formula & space group & theory & bulk modulus [GPa] & experiment \\
\hline
RhOF & P213 & r2SCAN meta-GGA & 213 & - \\
ScBe$_{3}$AlC$_{3}$ & R3m & r2SCAN meta-GGA & 187 & - \\
Sr2AgO2At & R-3m & r2SCAN meta-GGA & 47 & - \\
rhombohedral SmAlO$_{3}$ & - & r2SCAN meta-GGA & 211 & SmAlO3 (perovskite, Pnma): bulk modulus = 198 GPa (isotropic aggregate) \\
Na$_{3}$GaF$_{6}$ & R3 & r2SCAN meta-GGA & 53 & - \\
ZnBeS$_{2}$ & I$\bar{4}$2d & r2SCAN meta-GGA & 88 & - \\
PbF4 & I4/mmm & r2SCAN meta-GGA & 42 & - \\
chalcopyrite-type LiPN$_{2}$ & - & r2SCAN meta-GGA & 145 & - \\
BeCo$_{2}$O$_{4}$ & Pnma & r2SCAN meta-GGA & 255 & - \\
LiBeP & P4/nmm & r2SCAN meta-GGA & 65 & - \\
CuGa2 & Fm-3m & r2SCAN meta-GGA & 92 & - \\
TaON & P2$_{1}$ & r2SCAN meta-GGA & 227 & - \\
FeO$_{2}$ & P4$_{2}$/mnm & r²SCAN+U & 148 & - \\
SrB$_{4}$O$_{7}$ & Pmn2$_{1}$ & r2SCAN meta-GGA & 160 & - \\
CoAl$_{3}$O$_{6}$ & R$\bar{3}$ & r2SCAN meta-GGA & 260 & - \\
LiAlSi$_{2}$N$_{4}$ & I$\bar{4}$ & r2SCAN meta-GGA & 203 & - \\
LiTaN$_{2}$ & I4$_{1}$/amd & r2SCAN meta-GGA & 209 & - \\
SnGe$_{2}$O$_{6}$ & P4$_{2}$/mnm & r²SCAN+rVV10 & 241 & - \\
Mg$_{2}$ZnO$_{3}$ & Immm & r2SCAN meta-GGA & 175 & - \\
LaInS$_{3}$ & Pnma & r2SCAN meta-GGA & 80 & - \\
Ca2CeO4 & Pbam & r2SCAN meta-GGA & 112 & - \\
BaY$_{2}$MgO$_{5}$ & Immm & r2SCAN meta-GGA & 137 & - \\
ZrZn2Al & P4/mmm & r2SCAN meta-GGA & 110 & - \\
cubic HgF$_{2}$ & - & r2SCAN meta-GGA & 105 & bulk modulus = 94.4 GPa (powder, high-pressure X-ray diffraction) \\